Simulation summary

crystal & space group & system & functional & V/N [Å³ per atom] & experiment \\
\hline
Pd$_{8}$In$_{2}$SnPbSb$_{4}$ & Cmmm, No. 65 & - & HSE06 hybrid DFT & 20.5 & - \\
NbIrCo$_{2}$ & Amm2, No. 38 & uniaxial strain ε = +1% along [010] & r2SCAN meta-GGA & 13.0 & - \\
In$_{4}$GaAlN$_{3}$As$_{3}$ & Cm, No. 8 & external pressure of 10 GPa & PET-OMAD-S (machine-learned potential) & 17.6 & - \\
Cu$_{3}$Co$_{4}$Ni$_{5}$ & Pmm2, No. 25 & external pressure of 20 GPa & DFT (PBEsol) & 9.8 & - \\
Sb2O3 & P21/m & at 6 GPa & rev-vdW-DF2 & 15.0 & Sb2O3 (Fd-3m) at ambient pressure: volume 17.10 Å³/atom (diffraction) \\
BaO$_{4}$ & P2/m, No. 10 & - & DFT-LDA & 14.2 & - \\
Pb2MgSn2Te5 & R-3m & - & DFT (PBEsol) & 31.1 & - \\
Ba$_{2}$SrWSe$_{6}$ & C2/m, No. 12 & - & r2SCAN meta-GGA & 30.5 & - \\